Simulation summary

formula	symmetry	case	experiment	method	remark	result
Co2Pd2Fe	R3m	-	-	DFT-PBEsol	-	net spin moment 1.34 μB per atom
TiV2NbS8	Cmm2	-	-	DFT-PBE	-	D(E) averaged from about 0.4 eV below to about 0.4 eV above E_F 0.646 states/eV per atom
Bi1 Br6 Cs2 Li1	P4/mmm	-	-	hybrid DFT (HSE06)	-	theoretical E_g 1.38 eV
Cu2 Ru1	Fm-3m	-	-	PET-OMat-S (machine-learned potential)	-	stiffness matrix element C11 112.9 GPa; stiffness matrix element C12 126.0 GPa; stiffness matrix element C44 -12.67 GPa
InGaAlP3	P3m1	-	-	SevenNet-0 (machine-learned potential)	without LO-TO splitting	highest optical phonon frequency at Γ 385 cm^-1
2H-SiC	P63mc	-	SiC (6H, P63mc): hole mass = 1 m_e	WC	-	hole conductivity effective mass (directional harmonic mean) 0.727 m0
monoclinic WO3	P21/c	+1% uniaxial strain along [010]	-	DFT-PBEsol	doubtful	hole conductivity effective mass (directional harmonic mean) 1.741 m0
Al1 As3 In2	Imm2	-	-	DFT-PBEsol	-	lowest optical-branch frequency at the BZ center (negative for an imaginary mode) 52.74 cm^-1
As3 Ga4 P1	Amm2	ε_[100] = +2.4%, uniaxial	As3 Ga4 P1 (alloy, F-43m): band gap = 1.72 eV (film, photoluminescence)	GLLB-SC	-	theoretical minimum direct band gap 0.784 eV
antiperovskite Co₃ZnN	-	-	-	WC	-	D(E) averaged from about 0.2 eV below to about 0.2 eV above E_F 1.002 states/eV per atom; spin polarization near E_F -42.61 %; max. atomic spin moment m_s 0.962 μB
O8 Ti3 Zr1	Cmmm	-	-	DFT-PBE	-	V/N 11.2 Å3/atom
Cl2 Fe1 H4 O2	C2/m	biaxially strained by +0.5% in the (010) plane	-	PBEsol+U	-	max. atomic spin moment m_s 3.775 μB
In3GaAl2N6	P3m1	P3m1 order with 12% unlike pairs	-	PET-OMat-S (machine-learned potential)	-	ΔH_f -0.45 eV/atom
Ca2 O6 Sb1 Ta1	I4/m	at 2 gigapascals	-	DFT-PBE	-	volume strain ε_V -1.512 %
Ge3 O8 Si1	Cmmm	biaxially strained by +1% in the (001) plane	-	HSE06@PBE	-	theoretical E_g 4.04 eV
Ge1 O2 Pb1	P4/nmm	-	-	rev-vdW-DF2	-	V/N 17.6 Å3/atom
La7 Ni3	P6₃mc	biaxially strained by +2% in the (10-10) plane	-	WC	-	D(E) averaged from about 0.4 eV below to about 0.4 eV above E_F 1.173 states/eV per atom
Mg3 Pb3 S4 Se2	Cm	-	-	PBE0@PBE	-	theoretical minimum direct band gap 2.398 eV
Re2 S7 Se1 Sn2	P3m1	-	-	PBE+D3(BJ)	-	V/N 19.9 Å3/atom
Al3 As2 P1	P3m1	biaxially strained by -0.5% in the (0001) plane	-	GW (G0W0 from PBE)	-	theoretical E_g 1.98 eV
In2 O5 Si1	Pnma	-	-	DFT (LDA)	-	hole conductivity effective mass (directional harmonic mean) 3.810 m0
S1 Se1 W1	P-6m2	under biaxial strain of +2.4% in the (0001) plane, other dimensions fixed	S1 Se1 W1 (P3m1): optical gap = 1.9 eV (film, 1 layer, 0 K, photoluminescence)	r²SCAN+D3(BJ)	-	theoretical E_g 0.00 eV
Al1 Ga1 N2	P3m1	biaxially strained by +0.5% in the (0001) plane	-	DFT-PBEsol	-	V/N 11.0 Å3/atom
V3Cr3B	Fd-3m	-	-	DFT-PBE	-	max. atomic spin moment m_s 0.000 μB
Gd₂O₂Se (gadolinium oxyselenide)	P-3m1	ε_[0001] = -2.4%, uniaxial	-	DFT-PBE	-	average Poisson strain 0.689 %
CoNi	R-3m	-	CoNi (alloy, Fm-3m): ordered moment = 1.8 μB (for Co, neutron diffuse scattering)	DFT (r2SCAN)	-	D(E) averaged from about 0.2 eV below to about 0.2 eV above E_F 1.009 states/eV per atom; mean Fermi speed 3.776 10⁵ m/s; spin polarization near E_F -73.69 %; max. atomic spin moment m_s 1.862 μB
In2 S2 Se1	Cc	under biaxial strain of -4.5% in the (001) plane, other dimensions fixed	-	DFT-PBEsol	-	E_strain 62.89 meV/atom; mean in-plane stress (negative in compression) -10.43 GPa
rock salt calcium sulphide	-	biaxially strained by +1.2% in the (111) plane	unstrained CaS (Fm-3m): static permittivity = 9.3	DFT-PBE	-	total (electronic + ionic) dielectric constant 12.6
Al1 B3 N4	Imm2	at 1 gigapascals	-	SevenNet-0+D3(BJ) (machine-learned potential)	-	V/N 9.4 Å3/atom
Sn4Si4C5Ge3	P3m1	-	-	rev-vdW-DF2	-	unit cell dimension a 3.280 Å; c 29.09 Å; density ρ 5.300 g/cm³; average nearest-neighbour interatomic distance 2.222 Å
Al1 Ga1 In2 Se6	P-6m2	-	-	SevenNet-0 (machine-learned potential)	-	isotropic shear modulus μ (Hill approximation) 6.05 GPa; modulus of elasticity (Hill average) 17.49 GPa; stiffness matrix element C11 63.16 GPa; stiffness matrix element C12 62.54 GPa; stiffness matrix element C13 39.87 GPa; stiffness matrix element C33 77.45 GPa
gamma-cobalt(II) orthosilicate	-	biaxially strained by -3% in the (001) plane	unstrained Co2SiO4 (Pnma): ordered moment = 3.9 μB (for Co, 4.2 K, Co1 (4a) site, neutron diffraction)	DFT-PBE	-	spin polarization near E_F -97.88 %; max. atomic spin moment m_s 2.526 μB; E_strain 19.44 meV/atom